Crystal, Theory, Volume [Å³ per atom], expt.
beta-Ni2P2O7, PBEsol, 10.3, Ni2P2O7 (P21/c): volume = 10.71 Å³/atom (diffraction)